Simulation summary

According to PBE, yttrium nickel carbide (YNiC<sub>2</sub>) in Amm2, orthorhombic has a density of 5.817 g/cm³, an average distance from each atom to its closest neighbor of 1.830 angstrom, a lattice constant a of 3.614 angstrom, a b-axis lattice constant of 4.516 angstrom, a c of 6.003 angstrom and a mean interatomic distance between yttrium and its 14 nearest neighbouring atoms of 2.790 angstrom. Measurements on it find a = 3.573, b = 4.508, c = 6.035 Å (orthorhombic CeNiC2-type, Amm2 setting, powder XRD, on the paper's own axes).
At the HSE06 level, a freestanding sheet of tin sulfide (SnS<sub>2</sub>) shows a CBM depth below vacuum of 4.93 eV.
At the SevenNet-l3i5 (machine-learned potential) level, magnesium cadmium zinc oxide (MgCdZn<sub>2</sub>O<sub>4</sub>) in P4/mmm, tetragonal (2 + 2 superlattice) shows a ΔH<sub>f</sub> of -1.51 eV per atom.
At the r²SCAN level, In<sub>2</sub>PAs in P-4m2, tetragonal shows a conduction-band effective mass of 0.04 m_0.
At the PBEsol level, PtNiCu in P3m1 shows a density of 13.99 g/cm³, an average distance from each atom to its closest neighbor of 2.513 angstrom, a lattice constant a of 2.643 angstrom, a c of 6.225 angstrom and a mean interatomic distance between platinum and its 12 nearest neighbouring atoms of 2.638 angstrom.
According to PBE+D3, a freestanding sheet of AsSbSe<sub>2</sub>Te (two layers, parallel, Se over Se) (remark: doubtful) has a calculated direct band gap of 0.543 eV.
At the rSCAN level, a freestanding sheet of manganese bismuth telluride (MnBi<sub>2</sub>Te<sub>4</sub>) (two layers, turned 180°, Te over Bi) shows a calculated VBM–CBM gap of 0.73 eV.
According to PBE+D3(BJ), a freestanding sheet of Ga<sub>2</sub>SeS (two layers, parallel, S over Ga) has an adhesion energy between the two layers of 0.293 J m-2.
At the PBEsol+D3(BJ) level, a freestanding sheet of indium gallium telluride (InGaTe<sub>2</sub>) (two layers, turned 180°, Te over Te) (remark: doubtful) shows a CBM depth below vacuum of 3.83 eV.
At the PBEsol level, Rb<sub>2</sub>Au<sub>6</sub>P<sub>2</sub>IBr in P3m1, trigonal (2 + 2 superlattice) shows a volume per atom of 29.6 Å³/atom.
At the LDA level, FeCo2 in P-6m2 (remark: doubtful: it includes the strain energy of another functional's geometry) shows a ΔH<sub>f</sub> of 0.12 eV per atom.
At the LAK level, indium gallium aluminum arsenide (InGaAlAs<sub>3</sub>) in Pc, monoclinic (2 + 2 superlattice) (remark: doubtful: it includes the strain energy of another functional's geometry) shows a ΔH<sub>f</sub> of -0.48 eV per atom.
At the PBEsol level, ZrSnSe<sub>2</sub>S<sub>2</sub> in Cmm2, orthorhombic (2 + 2 superlattice) shows a ΔH<sub>f</sub> of -0.78 eV per atom.
According to vdW-DF, SnGeSi<sub>4</sub> in I-4m2, tetragonal (1 + 1 superlattice) has a conduction-band effective mass of 0.27 m_0.
According to PET-OMat-S+D3(BJ) (machine-learned potential), a freestanding sheet of indium selenide (InSe) (two layers, turned 180°, Se over Se) has an adhesion energy between the two layers of 0.190 J m-2.
At the PBE level, Sn2Pb2Se2TeS in P4/mmm (2 + 2 superlattice) shows a calculated VBM–CBM gap of 0.00 eV.
At the PBEsol+D3(BJ) level, a freestanding sheet of gallium selenide (GaSe) shows an ionization energy of 5.81 eV.
According to PBE, Ti2AgCu in P4mm has a calculated VBM–CBM gap of 0.00 eV.
According to MS2, Pd in Fm-3m (remark: doubtful) has an average DOS within approximately ±0.4 eV of the Fermi level of 1.549 states/eV per atom.
At the r2SCAN+rVV10 level, a freestanding sheet of iron bromide (FeBr<sub>2</sub>) (two layers, parallel, Br over a deeper Br) shows an average DOS within approximately ±0.2 eV of the Fermi level of 0.840 states/eV per atom, a spin polarization near the Fermi level of -100 %, a largest local spin magnetic moment μ<sub>spin</sub> of 3.579 μB and an adhesion energy between the two layers of 0.210 J m-2.
At the LDA level, A15 V<sub>3</sub>Ni (remark: doubtful: it includes the strain energy of another functional's geometry) shows a ΔH<sub>f</sub> of -0.18 eV per atom.
According to r²SCAN, SiGeO<sub>4</sub> in Pmma, orthorhombic (2 + 2 superlattice) (remark: doubtful) has a directional harmonic mean hole mass ⟨1/m<sub>h</sub>*⟩⁻¹ of 2.009 m_0.
According to r²SCAN, CsLuSeS in P21/m (2 + 2 superlattice) (remark: doubtful) has a conduction-band effective mass of 0.44 m_0.
According to PBEsol, tungsten aluminum nitride (WAlN<sub>2</sub>) in P3m1, trigonal has a lattice constant a of 2.973 angstrom, a c of 5.775 angstrom, a density of 8.973 g/cm³, an average distance from each atom to its closest neighbor of 1.896 angstrom and a mean interatomic distance between tungsten and its 4 nearest neighbouring atoms of 2.076 angstrom.
At the PET-OMAD-S (machine-learned potential) level, tantalum niobium bismuth phosphide (TaNb<sub>3</sub>Bi<sub>2</sub>P<sub>2</sub>) in Pmm2, orthorhombic shows a bulk modulus B of 148 GPa.
At the LDA level, MoWTe<sub>2</sub>Se<sub>2</sub> in P3m1, trigonal (2 + 2 superlattice) shows a volume per atom of 21.7 Å³/atom.
At the PET-MAD-S 1.6 (machine-learned potential) level, BaAgBi intermetallic in P6<sub>3</sub>/mmc, hexagonal shows a Voigt–Reuss–Hill shear modulus of 24.61 GPa, an isotropic Young's modulus in the Voigt–Reuss–Hill (VRH) scheme of 60.51 GPa, an elastic stiffness constant C<sub>11</sub> of 83.59 GPa, an elastic stiffness constant C<sub>12</sub> of 27.59 GPa, an elastic stiffness constant C<sub>13</sub> of 18.05 GPa and an elastic stiffness constant C<sub>33</sub> of 52.28 GPa.
According to PBE+D2, trigonal Pd2Ni2SeSTe2 in P3m1 (2/2 superlattice) has an average DOS within approximately ±0.4 eV of the Fermi level of 0.612 states/eV per atom.
According to rVV10, Zr<sub>2</sub>SSe<sub>3</sub> in P-3m1, trigonal has a ΔH<sub>f</sub> of -1.25 eV per atom.
At the PBE level, Al<sub>3</sub>Ga<sub>3</sub>P<sub>2</sub>As<sub>2</sub>Sb<sub>2</sub> in Pm, monoclinic (1 + 1 superlattice) shows a conduction-band effective mass of 0.16 m_0.
According to rVV10, Ge<sub>2</sub>STe in Pmc2<sub>1</sub>, orthorhombic has a volume per atom of 26.5 Å³/atom.
At the MACE-MPA-0 (machine-learned potential) level, ThZn<sub>2</sub> intermetallic in P6/mmm, hexagonal shows a ΔH<sub>f</sub> of -0.28 eV per atom.